{"formula": "Ba2MgSeO6", "sg": "No. 225", "xc": "PET-OMAD-S (machine-learned potential)", "volume per atom [Å3/atom]": 12.5}
{"formula": "scheelite-type YVO4", "xc": "r2SCAN", "polycrystalline shear modulus in the Voigt-Reuss-Hill approximation [GPa]": 64.64, "Young's modulus E in the Hill approximation [GPa]": 170.3, "elastic constant C11 [GPa]": 256.9, "elastic constant C12 [GPa]": 127.5, "elastic constant C13 [GPa]": 103.0, "measured": "YVO4 (I41/amd): Young's modulus = 133 GPa"}
{"formula": "B2 ScZn", "sg": "No. 221", "xc": "r2SCAN", "λ_e-ph": 0.318, "mean free path of electrons at 300 K [nm]": 5.536}
{"formula": "Sr2CdPAs", "sg": "No. 11", "xc": "HSE06", "remark": "doubtful: a reported test of magnetic order or of stability may not show what is said of it", "highest phonon frequency at q = 0 for the cell used in the calculation [1/cm]": 290.3}
{"formula": "NiAuBi3", "sg": "No. 11", "case": "+2.25% shear strain between [010] and [001]", "xc": "PBEsol", "remark": "without LO-TO splitting", "highest optical phonon frequency at Γ [1/cm]": 213}
{"formula": "BeHgS2", "sg": "I-42d", "xc": "PBEsol", "m_e* [m_e]": 0.21}
{"formula": "Ti3V3MoW2Co3", "sg": "No. 44", "xc": "r2SCAN", "electronic density of states near the Fermi level (within about 0.4 eV) [states/eV per atom]": 0.687, "highest phonon frequency at q = 0 for the cell used in the calculation [1/cm]": 325.1, "ΔH_mix relative to TiVMoCo (F-43m) and TiVWCo (F-43m) [meV atom⁻¹]": -0.223}
{"formula": "LuZnPO", "sg": "R-3m", "xc": "r2SCAN", "static dielectric constant": 17.9}
{"formula": "Ti5Ir", "sg": "No. 65", "xc": "HSE06", "volume per atom [Å3/atom]": 16.1}
{"formula": "LiFe2IO6", "sg": "No. 146", "xc": "r2SCAN", "largest on-site spin moment [Bohr magnetons]": 3.900}
{"formula": "CoNi2CuAl4", "sg": "Pmmm", "xc": "HSE06", "formation energy per atom [eV per atom]": -0.51}
{"formula": "Sr2SH2", "sg": "No. 139", "case": "on the lattice of Ba2SH2", "xc": "N12", "remark": "without LO-TO splitting", "highest optical phonon frequency at Γ [1/cm]": 858}
{"formula": "BaCaAuSb", "sg": "No. 216", "xc": "PBEsol on HSE06 bands + SOC", "electron mobility averaged over all directions at 300 K [cm²/Vs]": 352.6, "directionally averaged hole mobility at 300 K [cm²/Vs]": 121.4}
{"formula": "TiZrMo4", "sg": "No. 216", "xc": "PBEsol", "remark": "without LO-TO splitting", "highest optical phonon frequency at Γ [1/cm]": 351}
{"formula": "SrY2F8", "sg": "No. 12", "case": "-1.5% uniaxial strain along [001]", "xc": "HSE06", "calculated minimum direct energy gap [eV]": 9.471}
{"formula": "corundum-type In2O3", "case": "+0.75% biaxial strain in the (11-20) plane", "xc": "PBEsol", "remark": "without LO-TO splitting", "highest optical phonon frequency at Γ [1/cm]": 582, "measured": "In2O3 (R-3c): highest zone-centre phonon = 590 cm⁻¹ (the highest Raman-active mode, of Eg symmetry, at room temperature, by Raman scattering, on a powder)"}
{"formula": "layered LiCoO2", "sg": "R-3m", "case": "+2.4% uniaxial strain along [1-100]", "xc": "SCAN0", "calculated minimum direct energy gap [eV]": 5.881}
{"formula": "Hf2Sb", "sg": "No. 69", "xc": "optB88-vdW", "electronic density of states near the Fermi level (within about 0.4 eV) [states/eV per atom]": 0.659}
{"formula": "Cs2KRbAu2P2", "sg": "No. 6", "xc": "optB88-vdW", "formation energy per atom [eV per atom]": -0.57}
{"formula": "Nb3Al5As", "sg": "C2", "xc": "HSE06", "lowest Γ-point phonon frequency excluding acoustic modes (imaginary reported as negative) [1/cm]": 94.04}
{"formula": "BaMgTe2", "sg": "No. 160", "xc": "r2SCAN", "calculated density [g/cm^3]": 5.064, "average nearest-neighbour interatomic distance [angstrom]": 3.148, "lattice parameter a [angstrom]": 4.499, "c-axis lattice parameter [angstrom]": 23.39, "average nearest-neighbor distance at the 6-coordinate Mg site [angstrom]": 3.052}
{"formula": "Mg3BeN2O", "sg": "P4/mmm", "xc": "PET-OMAD-S (machine-learned potential)", "volume per atom [Å3/atom]": 10.3}
{"formula": "ZnLa2", "sg": "No. 63", "case": "on the lattice of MgLa2", "xc": "optB86b-vdW", "electronic density of states near the Fermi level (within about 0.2 eV) [states/eV per atom]": 1.169}
{"formula": "CaAuZn2Si", "sg": "I4mm", "case": "-3.6% uniaxial strain along [100], other dimensions held", "xc": "PET-OMAD-S (machine-learned potential)", "lowest Γ-point phonon frequency excluding acoustic modes (imaginary reported as negative) [1/cm]": 98.15}
{"formula": "LaCeIr2Ga6", "sg": "Amm2", "case": "+2% biaxial strain in the (001) plane", "xc": "SOGGA", "volume per atom [Å3/atom]": 19.1}
{"formula": "Sn5Se4Te", "sg": "No. 139", "xc": "LDA", "volume per atom [Å3/atom]": 26.7}
{"formula": "SrRhSn", "sg": "No. 129", "xc": "r2SCAN+SOC", "remark": "doubtful: the average over energy may be far from the value at the Fermi level itself, and can even change the other way", "electronic density of states near the Fermi level (within about 0.2 eV) [states/eV per atom]": 0.775}
{"formula": "ZrTi3Si2Ge2", "sg": "Pm", "xc": "HSE06", "calculated band-gap energy [eV]": 0.00}
{"formula": "Al2NP", "sg": "No. 25", "xc": "LDA", "calculated band-gap energy [eV]": 0.00}
{"formula": "SrNiF6", "sg": "No. 148", "case": "on the lattice of CaNiF6", "xc": "DD-RSH-CAM", "calculated minimum direct energy gap [eV]": 8.103}
{"formula": "Al3BP3Sb", "sg": "No. 25", "case": "on the lattice of Al3BP3As", "xc": "PBEsol", "electronic density of states near the Fermi level (within about 0.4 eV) [states/eV per atom]": 0.110}
{"formula": "PbGe3Si8", "sg": "P3m1", "xc": "r2SCAN", "calculated density [g/cm^3]": 4.068, "average nearest-neighbour interatomic distance [angstrom]": 2.399, "lattice parameter a [angstrom]": 3.960, "c-axis lattice parameter [angstrom]": 19.53, "average nearest-neighbor distance at the 4-coordinate Pb site [angstrom]": 2.578}